Simulation summary

BaFeSn [Cmcm, orthorhombic] by r²SCAN (remark: the magnetic order is undecided) => magnetic moment 0.92 μB/atom
CuPdP2O7 [Cc] by r²SCAN+rVV10 => computed smallest direct gap 0.79 eV
perovskite lanthanum tantalum oxynitride [Imma, orthorhombic] by HSE => computed smallest direct gap 1.48 eV; vs measured: LaTaON2 (alloy, Imma): band gap = 2.0 eV (optical measurement)
SrMg2Ge [P42/mmc, tetragonal] by r²SCAN => mean atomic volume 29.4 Å³ per atom
WZn3As4 [P-1] by r²SCAN+rVV10 => formation energy per atom -0.06 eV atom⁻¹
Mg4Co5Ru3 [P-6m2, hexagonal] by r²SCAN => mean atomic volume 14.2 Å³ per atom
AgFe2OF5 [Pmma, orthorhombic] by r²SCAN+U => elastic shear modulus 38 GPa, Young's modulus 98 GPa
zinc-blende cobalt monoxide [F-43m, cubic] by r²SCAN+U => computed VBM–CBM gap 1.29 eV
RhSiSb [Cmce] by r²SCAN+rVV10 => D_calc 7.84 g/cm³, energy above the convex hull of competing phases 328 meV/atom, cohesive energy 4.73 eV atom⁻¹, electronic density of states at the Fermi level N(EF) 0.47 per eV per atom
TiAg4 [I4/m], double counting: fixed, bands: pbesol, kelvin: 600 by PBEsol+DMFT at 600 K with a fixed double counting => share of the density of states projected onto magnetic ions at the poorer gap edge in dynamical mean-field theory (0 if there is no gap or a wide band sets it) 0.00 %
L12 LaSn3 [Pm-3m] by r²SCAN => mean atomic volume 27.7 Å³ per atom; vs measured: volume = 27.34 Å³/atom (diffraction)
SrAl3 [Cmcm, orthorhombic] by r²SCAN => magnetic moment 0.00 μB/atom
Li2Pd(OH)6(0001) slab [P-3, trigonal] by r²SCAN+rVV10 => ionization potential 5.29 eV
Ca2Mn2C3 [C2/m, monoclinic] by r²SCAN => formation energy per atom -0.09 eV atom⁻¹
CoNi2Ge2 [Pmma, orthorhombic] by r²SCAN => D_calc 8.47 g/cm³, energy above the convex hull of competing phases 26 meV/atom, cohesive energy 4.54 eV atom⁻¹, electronic density of states at the Fermi level N(EF) 0.45 per eV per atom
Ga2IrO5 [C2/m, monoclinic] by r²SCAN => D_calc 8.23 g/cm³, energy above the convex hull of competing phases 82 meV/atom, cohesive energy 4.95 eV atom⁻¹, electronic density of states at the Fermi level N(EF) 0.14 per eV per atom